Q: What does DFT-r2SCAN give for Nb2Mo5 in No. 12?
A: The lattice constant a is 10.11 Å, the lattice constant b is 3.190 Å, the lattice constant c is 7.123 Å, the density is 9.724 g/cm³, the mean distance to the nearest neighbour is 2.738 Å and the β of the conventional cell is 98.10 °.

Q: What does rev-vdW-DF2 give for Ni2SSe2 in R-3m (at 1.5 GPa)?
A: The calculated band gap is 0.0 eV.

Task: estimate the DFT-HSE06 result for ZnAuSb in No. 186 ((0001) plane strained biaxially by +3%, remaining dimensions unchanged).
Answer: calculated band gap 0.0 eV

Q: What does DFT-HSE06 give for Nb2TaSiGe5 in C2?
A: The calculated band gap is 0.0 eV.

Q: What does DFT-PBEsol give for InYAl2N4 in No. 156 ((0001)-plane biaxial strain: -3%)?
A: The strain normal to the (0001) plane is 2.273 %.

Task: estimate the DFT-PBEsol result for Bi3RuTi2O9 in No. 164.
Answer: density of states within about 0.4 eV of the Fermi level 0.287 states/eV per atom

Task: estimate the DFT-r2SCAN result for PdCo2Pt5Ni2 in P2/m (+2% uniaxial strain along [100], other dimensions held).
Answer: magnetic moment 0.8 μB per atom

Task: estimate the DFT-r2SCAN result for Al4N2PAs in R3m (+1.2% biaxial strain in the (11-20) plane).
Answer: lattice constant a 3.512 Å, lattice constant c 35.63 Å, density 3.197 g/cm³, mean distance to the nearest neighbour 2.044 Å, shortest distance from N to its first shell of neighbours 1.898 Å and longest distance from N to its first shell of neighbours 2.119 Å

Task: estimate the SOGGA result for ZrTiSi2Se2 in P4mm.
Answer: calculated band gap 0.0 eV

Q: What does DFT (LDA) give for α-TiAu (under uniaxial strain of +1.6% in the [001] direction, other dimensions fixed)?
A: The density of states within about 0.2 eV of the Fermi level is 0.505 states/eV per atom, the mean Fermi velocity is 4.084 10⁵ m/s, the energy relative to the unstrained cell is 2.035 meV/atom and the uniaxial stress, positive in tension is 3.640 GPa.

Q: What does PBE0 give for Ag2Ga2STe3 in No. 1?
A: The calculated band gap is 2.0 eV.

Task: estimate the HSEsol result for In3NAsSb in Cm (Cm order with 67% unlike pairs).
Answer: calculated band gap 0.0 eV

Task: estimate the DFT-PBEsol result for Hf2Al in No. 139.
Answer: elastic Debye temperature 254.9 K

Q: What does MACE-MPA-0 (machine-learned potential) give for ZrAuAg in I4mm?
A: The formation energy is -0.3 eV per atom.

Task: estimate the HSE06+D3(BJ) result for WMoS4 in Cmm2.
Answer: calculated smallest direct gap 2.218 eV
Experiment gives Mo0.5W0.5S2 (alloy, 2H, P63/mmc) a smallest direct gap of 1.94 eV (80 K, reflectance spectroscopy).

Q: What does rev-vdW-DF2 give for W2MoS4Te2 in No. 8 (uniaxially strained by +1% along [010]) (remark: doubtful)?
A: The electron effective mass is 0.66 electron masses.